Simulation summary

| compound | space group | lab value | functional | volume [Å³/atom] |
|---|---|---|---|---|
| tin carbide (SnC) | C2/m | - | DFT (r2SCAN) | 16.8 |
| Sr₃STeSe | P2/m | - | SevenNet-0 (machine-learned potential) | 32.4 |
| Ti₆RhNi₅ | C2/m | - | DFT (PBEsol) | 13.2 |
| MgSn₂O₃ | Pmm2 | - | rVV10 | 18.4 |
| CrCo2Ge | Fm-3m | - | DFT (PBEsol) | 11.3 |
| Al₂Ga₂P₃Sb | Cm | - | DFT (PBEsol) | 22.2 |
| CdAlBiTe | Cm | - | DFT-LDA | 32.0 |
| TiTaN | P4/nmm | - | SevenNet-0 (machine-learned potential) | 13.0 |
| TaW2Mo2 | R-3m | - | PET-OMAD-S (machine-learned potential) | 15.9 |
| Zn₃Al | R3̄m | - | DFT (PBEsol) | 14.8 |
| Fe₃Co₂PtNi₆ | Pm | - | DFT (r2SCAN) | 11.4 |
| Sr₂Pb₂S₂TeSe | Pm | - | MACE-MPA-0 (machine-learned potential) | 30.7 |
| wolframite-type MgMoO4 | P2/c | MgMoO4 (C2/m): volume = 13.23 Å³/atom (293 K, diffraction) | r2SCAN+rVV10 | 10.8 |
| GeHfO₃ | R3m | - | DFT (r2SCAN) | 14.1 |
| Na2Li2HfO4 | P-1 | - | DFT (r2SCAN) | 11.8 |
| ZrSe | Cmcm | - | vdW-DF-cx | 19.8 |